{"formula": "Fe2CoPd", "sg": "#99", "xc": "DFT-PBEsol", "magnetization M [μB per atom]": 1.88}
{"formula": "ordered W0.75Mo0.25SeTe", "sg": "#8", "xc": "DFT (LDA)", "remark": "doubtful: it includes the strain energy of another functional's geometry", "formation energy [eV/atom]": -0.36}
{"formula": "Ag2BiO3", "sg": "Pc", "case": "+3.38% shear strain between [100] and [010]", "xc": "DFT-PBEsol", "remark": "doubtful: it relaxed to a cell whose proportions differ from the given one's by over 8%", "m_e* [m_e]": 1.65}
{"formula": "ordered Sn0.5Si1.5GeC", "sg": "#25", "case": "+2% biaxial strain in the (001) plane", "xc": "DFT-PBEsol", "mean atomic volume [Å3/atom]": 17.0}
{"formula": "MgNiO2", "sg": "#12", "case": "+0.75% biaxial strain in the (001) plane", "xc": "DFT-PBE", "remark": "doubtful", "unit-cell parameter a [Å]": 15.61, "cell parameter along the b axis [Å]": 3.016, "c [Å]": 5.126, "crystallographic density D_x [g/cc]": 5.032, "average nearest-neighbour interatomic distance [Å]": 2.092, "shortest Mg nearest-neighbour distance [Å]": 2.079}
{"formula": "fcc platinum", "xc": "GFN1-xTB (tight binding)", "mean atomic volume [Å3/atom]": 17.3, "measured": "volume 15.09 Å³/atom (diffraction)"}
{"formula": "BiIn2SbTe6", "case": "2D sheet, -2% uniaxial strain along a shortest lattice vector", "xc": "HSEsol", "remark": "doubtful: the step to a band edge, which was taken from another method's bands, may not hold here", "ionisation energy [eV]": 5.50}
{"formula": "PbFeO2", "sg": "#123", "xc": "PW91", "density of states at the Fermi energy [states/eV per atom]": 1.222, "Fermi velocity averaged over the Fermi surface [10⁵ m/s]": 1.464, "spin polarization near E_F [%]": -88.65, "largest on-site spin moment [Bohr magnetons]": 3.440}
{"formula": "CoCuMo2", "sg": "#123", "xc": "SevenNet-0 (machine-learned potential)", "formation energy [eV/atom]": 0.08}
{"formula": "K2NiF4-type dicalcium silicate", "case": "+1% biaxial strain in the (110) plane", "xc": "HSE06@PBE", "calculated minimum direct band gap [eV]": 7.154}
{"formula": "manganese sulfide (MnS)", "sg": "#194", "case": "-1.6% uniaxial strain along [11-20]", "xc": "DFT-PBE", "largest on-site spin moment [Bohr magnetons]": 3.780, "measured": "unstrained MnS (α, Fm-3m): ordered moment 5 μB (for Mn, 4.2 K)"}
{"formula": "GeSb2Se4", "case": "2D sheet", "xc": "PBE0@PBE", "calculated minimum direct band gap [eV]": 1.223}
{"formula": "MnNiSb6", "sg": "#12", "xc": "PET-OMat-S (machine-learned potential)", "lowest ω_opt(Γ) (< 0 if imaginary) [1/cm]": 65.39}
{"formula": "Cu3CoNi2P3", "sg": "#38", "case": "-0.5% biaxial strain in the (010) plane", "xc": "MS2", "remark": "doubtful: it includes the strain energy of another functional's geometry", "E_strain [meV per atom]": -1.453}
{"formula": "ordered MgSn0.5Ge0.5O3", "sg": "#146", "xc": "RPBE", "remark": "doubtful: it includes the strain energy of another functional's geometry", "formation energy [eV/atom]": -1.85}
{"formula": "ordered Sn0.3125Ge0.6875", "sg": "#156", "case": "at 2 GPa", "xc": "DFT-r2SCAN", "dilatation ΔV/V [%]": -3.116}
{"formula": "Sr2Zr2Se3Te3", "sg": "Amm2", "xc": "DFT-PBEsol", "mean atomic volume [Å3/atom]": 29.7}
{"formula": "ordered Zr0.5Hf0.5Si", "sg": "#59", "case": "on the lattice of ZrTiSi2", "xc": "DFT-PBE", "average nearest-neighbour interatomic distance [Å]": 2.639, "average distance from the Hf site to its 6 nearest neighbors [Å]": 2.693}
{"formula": "MgCd2ZnTe4", "sg": "Cm", "xc": "MACE-MPA-0+D3(BJ) (machine-learned potential)", "lowest ω_opt(Γ) (< 0 if imaginary) [1/cm]": 25.88}
{"formula": "La2ScIn9", "sg": "#164", "xc": "DFT-PBEsol", "unit-cell parameter a [Å]": 6.547, "c [Å]": 8.004, "crystallographic density D_x [g/cc]": 7.580, "average nearest-neighbour interatomic distance [Å]": 3.194}
{"formula": "ordered ZnSn0.5Ge0.5O3", "sg": "#146", "xc": "revPBE", "hole effective mass (harmonic mean over directions) [m_e]": 2.732}
{"formula": "rutile tin dioxide", "sg": "#136", "case": "+2% biaxial strain in the (001) plane", "xc": "SCAN", "E_strain [meV per atom]": 9.022, "direction-averaged in-plane stress σ_ip (positive for tension) [GPa]": 6.124}
{"formula": "Zr2Pd3AlCl2", "sg": "I-4m2", "xc": "optB88-vdW", "N(E) within ~0.2 eV of E_F [states/eV per atom]": 0.523}
{"formula": "NbW", "sg": "#65", "xc": "DFT-PBE", "crystallographic density D_x [g/cc]": 13.60, "average nearest-neighbour interatomic distance [Å]": 2.795, "unit-cell parameter a [Å]": 3.235, "cell parameter along the b axis [Å]": 4.559, "c [Å]": 4.582, "average distance from the W site to its 8 nearest neighbors [Å]": 2.800}